DFT results

When Ti4CN3 [Cmmm] (double counting: following, bands: r2scan, kelvin: 600, wavelength: 5000) is calculated with r²SCAN+DMFT at 600 K with no U on the anions, the band gap in the paramagnetic state (DMFT optics) is 0.0 eV, the reflectance at a wavelength of 5000 nm from dynamical mean-field theory is 96 %, the optical absorption coefficient α at λ = 5000 nm (DMFT) is 59.4 per μm, the DMFT optical conductivity integrated up to 0.5 eV, normalized to the band-structure value is 93 %, the share of incident solar energy absorbed by a flat surface in DMFT is 38.3 % and the visible light transmittance of a 10 nm metal film (DMFT) is 65 %.

We ran r²SCAN+rVV10 on a (010) slab of CuYSrTe3 [Cmcm] and found that its surface energy γ is 0.6 J m-2.

When BaRuTeO6 [P312] is calculated with Boltzmann equation in r²SCAN, the fraction of the phonon thermal conductivity carried by interband tunneling at 300 K (r2SCAN BTE) is 3.92 % and the mean relative phonon linewidth at 300 K (BTE, r2SCAN) is 1.65 %.

When the (11-2) surface of Ba3Zn2Sb4 [C2/m] is calculated with r²SCAN+rVV10, the surface energy γ is 0.6 J m-2.

We ran DFT (r2SCAN) on Ni4Re3 [I4/mmm] and found that its heat of formation is 0.1 eV/atom.

When PrCuZn [Pnma] is calculated with DFT (r2SCAN), the intrinsic (phonon-limited) resistivity along the easy transport direction at 300 K is 69.48 μΩ cm.

When cubic GeTe [Fm-3m] is calculated with hybrid DFT (HSE06), the heat of formation is 0.0 eV/atom. Experimentally, GeTe (R3m) has a formation enthalpy of -49.5 kJ/mol (powder, 298 K).

When Al5Mn3 [P4/mmm] is calculated with DFT (r2SCAN), the intermediate-to-maximum principal plasma frequency ratio is 1, the integrated solar absorptance A_sol of an optically flat surface is 36 %, the visible light transmittance of a film 10 nm thick is 17 %, the LSPR quality factor −ε′/ε″ (λ = 300 nm) is 0.36, the 300 nm reflectivity is 52 % and the ΔR between polarizations at 300 nm is 8 points.